{"formula": "ZnMg2O3", "sg": "P3m1", "xc": "r²SCAN", "m_h* (harmonic average over directions) [m_0]": 1.097}
{"formula": "Lu2ZnO4", "sg": "I4/mmm", "xc": "revPBE+D3(BJ)", "m_h* (harmonic average over directions) [m_0]": 0.699}
{"formula": "Li2TaAsO6", "sg": "R3", "case": "+2.4% biaxial strain in the (0001) plane", "xc": "PBE", "m_h* (harmonic average over directions) [m_0]": 3.232, "energy difference ΔE with respect to the unstrained lattice [meV/atom]": 9.151, "⟨σ_∥⟩ (tension positive) [GPa]": 6.009}
{"formula": "As4Se3S3", "case": "sheet", "xc": "PBE", "remark": "doubtful", "m_h* (harmonic average over directions) [m_0]": 1.054}
{"formula": "Sc2YLaO6", "sg": "P-3m1", "case": "sheared by +5.4% between the [11-20] and [0001] axes", "xc": "PBEsol", "remark": "doubtful", "m_h* (harmonic average over directions) [m_0]": 1.663}
{"formula": "ZrTi5N4O6", "sg": "Cm", "case": "+1% biaxial strain in the (001) plane, other dimensions held", "xc": "PBE", "m_h* (harmonic average over directions) [m_0]": 0.875, "energy difference ΔE with respect to the unstrained lattice [meV/atom]": 2.759, "⟨σ_∥⟩ (tension positive) [GPa]": 4.048}
{"formula": "InAlSb2", "sg": "P3m1", "xc": "r²SCAN", "m_h* (harmonic average over directions) [m_0]": 0.144, "polycrystalline shear modulus in the Voigt-Reuss-Hill approximation [GPa]": 26.59, "aggregate Young's modulus Y (VRH) [GPa]": 67.59, "elastic modulus C11 [GPa]": 87.67, "elastic modulus C12 [GPa]": 33.70}
{"formula": "Cr2MgO4", "sg": "I4_1/amd", "case": "biaxially strained by +1% in the (001) plane", "observed": "unstrained Cr2MgO4 (I41/amd): ordered moment 1.63 μB (for Cr, neutron powder diffraction)", "xc": "PBEsol", "m_h* (harmonic average over directions) [m_0]": 2.143, "largest local spin magnetic moment μ_spin [μB]": 2.700, "energy difference ΔE with respect to the unstrained lattice [meV/atom]": 1.075, "⟨σ_∥⟩ (tension positive) [GPa]": 1.872}
{"formula": "CsRbSn2Cl6", "sg": "P4/mmm", "xc": "PBEsol", "m_h* (harmonic average over directions) [m_0]": 0.060}
{"formula": "Mg3H4O5", "sg": "P-3m1", "case": "-1% uniaxial strain along [1-100]", "xc": "r2SCAN+D3(BJ)", "m_h* (harmonic average over directions) [m_0]": 1.337, "energy difference ΔE with respect to the unstrained lattice [meV/atom]": 0.584, "σ_uniaxial (tensile > 0) [GPa]": -1.896}
{"formula": "ordered AgCl0.25I0.75", "sg": "P3m1", "xc": "PBE+D3(BJ)", "m_h* (harmonic average over directions) [m_0]": 0.647, "polycrystalline shear modulus in the Voigt-Reuss-Hill approximation [GPa]": 5.83, "aggregate Young's modulus Y (VRH) [GPa]": 15.97, "elastic modulus C11 [GPa]": 31.51, "elastic modulus C12 [GPa]": 23.10}
{"formula": "γ-CuI", "observed": "hole mass 1.4 m_e (γ)", "xc": "PBEsol", "m_h* (harmonic average over directions) [m_0]": 0.370}